Calculated properties

PBE+D3(BJ) gives orthorhombic tungsten tin sulfide (WSnS₄) [#51] (+0.5% uniaxial strain along [010]) a strain energy E_s of 0.275 meV per atom and a uniaxial stress (+ tensile, − compressive) of 0.673 GPa.
HSE06@PBE predicts that 3C-silicon carbide [#216] (-3% uniaxial strain along [110]) has a calculated band gap of 1.97 eV. In the lab, unstrained SiC (F-43m) shows a band gap of 2.3 eV.
r2SCAN predicts that TaNbC2 [P4/mmm] (-0.75% uniaxial strain along [110]) has an electronic density of states near the Fermi level (within about 0.2 eV) of 0.320 states/eV per atom, a mean carrier speed at the Fermi energy of 9.068 10⁵ m/s, a strain energy E_s of 0.956 meV per atom and a uniaxial stress (+ tensile, − compressive) of -4.151 GPa.
PBE predicts that trigonal Cd₃Zn₃Se₂Te₄ [#156] (+1% uniaxial strain along [1-100]) has an average strain perpendicular to the loading direction of -0.298 %.
MACE-MPA-0 (machine-learned potential) predicts that monoclinic Sc-Ir-Co compound Sc₄Ir₇Co [#12] has a V/N of 16.4 Å3/atom.
PET-OMat-S (machine-learned potential) gives orthorhombic Fe-Co-Pd compound Fe₃Co₂Pd [#65] a lowest optical phonon frequency at Γ (imaginary shown as negative) of 88.94 cm^-1.
Tersoff (force field) predicts that monoclinic GeSi₃ [#10] (-2.4% biaxial strain in the (100) plane) (remark: without LO-TO splitting) has an ω_max(Γ) of 550 cm^-1. As measured, Si0.75Ge0.25 (diamond-type random alloy, Fd-3m) has a highest zone-centre phonon of 502 cm⁻¹ (film, 300 K, Raman scattering).
HSEsol predicts that NaLaTi2O6 [Cmmm] (on the lattice of NaLaHf2O6) has a calculated band gap of 2.75 eV.